Within PBEsol, Mg₂HgZnTe₄ (space group #121) is found to have a hole effective mass (harmonic mean over directions) of 0.227 m₀, a Voigt–Reuss–Hill shear modulus of 14.31 GPa, an E_Hill of 38.40 GPa, a c11 of 52.25 GPa, a c12 of 35.08 GPa and a c13 of 34.23 GPa. Within PBEsol, Sr6SiGeO2 (space group Imm2) is found to have a ΔEf of -1.43 eV atom⁻¹. Within r2SCAN, Ge3C (space group R3m) (-2.25% uniaxial strain along [11-20]) is found to have an average transverse strain of 0.511 %. CaZn₂Sn (space group #225) was studied in PBEsol, where its resistivity ρ at 300 K equals 17.0 uOhm cm. Within BEEF-vdW, TiHfV₂N₄ (space group #156) is found to have an average volume per atom of 11.6 Å^3/atom. Within PBEsol, ScGaAl₂N₄ (space group #8) (-3% axial strain along [001] at fixed cross-section) is found to have an average nearest-neighbor distance of 1.904 Å, a minimum first-shell coordination distance d_min of Al of 1.863 Å and a longest Al–X distance (X = first-shell neighbor) of 1.932 Å. Within rev-vdW-DF2, Sr₄Pt (space group #10) is found to have an average volume per atom of 45.4 Å^3/atom. TiGeO₄ (space group #31) was studied in rMS-RPBEl, where its theoretical Eg equals 2.00 eV. Within LDA, Ti₃ZnAl₂ (space group #123) is found to have an average volume per atom of 15.0 Å^3/atom. Within LDA, RuPtCuAl₃ (space group #139) is found to have a density of states N(E) averaged over approximately EF ± 0.4 eV of 0.253 states/eV per atom. Within GW (G₀W₀@r2SCAN), cubic calcium difluoride (-2.25% axial strain along [111] at fixed cross-section) is found to have a theoretical minimum direct energy gap of 11.27 eV. In experiments on unstrained CaF2 (Fm-3m), the smallest direct gap is 12.1 eV (far-UV reflectance). Ti₂InC (space group #160) was studied in PBEsol (remark: without LO-TO splitting), where its ω_max(Γ) equals 652 cm^-1. Within PET-OMAD-S (machine-learned potential), BaCaGa₄O₈ (space group #44) is found to have an average volume per atom of 13.9 Å^3/atom. In the lab, it shows a volume of 14.01 Å³/atom (293 K, diffraction). Within r2SCAN, Na₂BaSrAs₂ (space group #115) is found to have a ΔEf of -1.03 eV atom⁻¹. Within r2SCAN, Ga2Al2PAs3 (space group Fmm2) (-0.75% biaxial strain in the (001) plane) is found to have a lattice parameter a of 7.892 Å, a unit-cell edge length b of 7.892 Å, a cell parameter along the c axis of 11.31 Å, a crystallographic density Dx of 4.237 g/cm^3, an average nearest-neighbor distance of 2.401 Å and a minimum first-shell coordination distance d_min of P of 2.375 Å. Within r2SCAN, CaPdCuGa₂ (space group #119) is found to have a density of states N(E) averaged over approximately EF ± 0.2 eV of 0.416 states/eV per atom, a directionally averaged bare plasma frequency of 6.068 eV, a ħω_p,ab of 6.126 eV, a c-axis Drude plasma frequency of 5.949 eV, a ρ × λ (directional average) of 11.19 10⁻¹⁶ Ω m² and a ρλ perpendicular to the c-axis of 10.51 10⁻¹⁶ Ω m².